First-principles data

Crystal & Symmetry & System & Theory & Result & lab value \\
\hline
Sr2HfSe4 & Pbam & temperature: 900, bands: hse06, carriers: electrons, doping: 19 & AMSET without the carriers' screening of phonons (r²SCAN's bands fitted to HSE06's, with spin-orbit coupling) & n-type Seebeck coefficient S (10¹⁹ cm⁻³, 900 K, AMSET) -461 uV/K; n-type PF_max at 900 K calculated with AMSET 5.4 μW/(cm K²); peak n-type thermoelectric power factor S²σ at 900 K along the most favorable axis, from AMSET 16.4 μW/(cm K²); AMSET n-type PF_best/PF_worst at 900 K and the optimal doping for the best axis 588.3; peak n-type ZT at 900 K with an assumed lattice thermal conductivity 0.38 & - \\
SrPb4Te5 & Immm & - & r²SCAN+rVV10 & bulk modulus B 43 GPa & - \\
Ba3LaAlSiO8 & Pc & - & HSE06 & calculated bandgap 5.96 eV & - \\
Ga2BP3N8 & R3 & - & r²SCAN & net magnetization 0.00 μ_B/atom & - \\
RhSn & P6/mmm & - & PBEsol & average volume per atom 19.1 A^3/atom & RhSn (P213): volume = 16.90 Å³/atom (diffraction) \\
gallium antimonide (GaSb) & - & - & HSE06 & calculated minimum vertical gap between the valence and conduction bands 0.75 eV; calculated band gap with SOC 0.51 eV; crystallographic density Dx 5.50 g/cm3; E_compound − E_competing phases -252 meV per atom & band gap = 0.7 eV (sphalerite), band gap = 0.81 eV (zincblende, 4 K), density = 5.614 g/cm³ (zincblende) \\
yttrium dodecaboride (YB12) & Fm-3m & (110) facet, another cut & r²SCAN & surface energy σ 2.97 J/m² & - \\
ZnIn2SnP4 & I-42m & temperature: 300 & Boltzmann equation in r²SCAN+rVV10 & average lattice thermal conductivity at room temperature (r2SCAN+rVV10) 39.5 W/(m·K); lowest principal lattice thermal conductivity at room temperature from the phonon Boltzmann equation with r2SCAN force constants 39.36 W/(m·K); ratio of κL in the most conductive direction to that in the least conductive at room temperature (Boltzmann transport, r²SCAN) 1.01; average phonon linewidth-to-frequency ratio at room temperature from the Boltzmann transport equation with r2SCAN 0.33 %; fractional contribution of intermode tunnelling to κph at room temperature from the phonon Boltzmann equation in r2SCAN 0.18 % & - \\
Cd4Se3S & Pmn2_1 & temperature: 300 & r²SCAN & max. principal κL (300 K, BTE, r2SCAN) 6.58 W/(m·K); average lattice thermal conductivity κL at room temperature without isotope scattering (Boltzmann transport equation, r2SCAN) 6.20 W/(m·K); r2SCAN four-phonon scattering fraction for heat-carrying modes at room temperature 38 %; κ-weighted median phonon MFP (r2SCAN, BTE, 300 K) 208.5 nm; a-axis lattice thermal conductivity at room temperature (r2SCAN, phonon BTE) 5.74 W/(m·K); κL along b at room temperature (r2SCAN, phonon BTE) 6.01 W/(m·K) & - \\
ScRu2Ge2 & Pbcm & - & r²SCAN & net magnetization 0.00 μ_B/atom & - \\
scandium aluminate (ScAlO3) & Pbcn & - & r²SCAN & G 66 GPa; Young's modulus E 172 GPa & ScAlO3 (perovskite, Pnma): shear modulus = 140 GPa (isotropic aggregate value) \\
Bi2Ti2O7 & Fd-3m & - & r²SCAN & G 81 GPa; Young's modulus E 213 GPa & - \\